Calculated properties

PtPdSi2 in Pmn21 (+1.6% uniaxial strain along [100]) was studied in PBE, where its theoretical band gap equals 0.00 eV.

α-CsCl in Pm3̄m (+0.75% biaxial strain in the (110) plane) was studied in HSE06@PBE, where its theoretical band gap equals 6.23 eV. Experimentally, unstrained CsCl (Pm-3m) has a band gap of 8.4 eV (approximate, exciton absorption not clearly separated, optical absorption).

SnCdO2 in P4mm (on the lattice of SnMgO2) was studied in PBEsol, where its theoretical band gap equals 0.38 eV.

Within WC, SiO₂ in C222₁ (+2% uniaxial strain along [001]) is found to have a theoretical band gap of 5.65 eV. In the lab, unstrained SiO2 (amorphous, fused silica) shows a band gap of 8.9 eV.

Within GW (G₀W₀@PBEsol), vacancy-ordered double perovskite Cs₂TiCl₆ (at 3 GPa) is found to have a theoretical band gap of 4.60 eV. Measurements on Cs2TiCl6 (Fm-3m) find an optical gap of 2.54 eV (film, optical absorption onset).

Within revPBE+SOC, NbWSi in P-62m is found to have a theoretical band gap of 0.00 eV.

Within PBEsol, HfSTe in R3m is found to have a theoretical band gap of 0.00 eV.

PbMgS₂ in R3m (at 4 GPa) was studied in HSE06@PBE, where its theoretical band gap equals 1.50 eV.